Simulation summary

r2SCAN run on orthorhombic YMoN3 [Ama2, No. 40] finished: volume = 15 Å³ per atom
r2SCAN run on trigonal Y2RhPt3In2 [P3m1, No. 156] finished: volume = 20 Å³ per atom
r2SCAN run on La2IrS5 [Pbam] finished: volume = 21 Å³ per atom
r2SCAN+rVV10 run on triclinic ReTe2Cl12 [P-1, No. 2] finished: volume = 27 Å³ per atom; vs experiment: ReTe2Cl12 (R-3): volume = 28.20 Å³/atom (diffraction)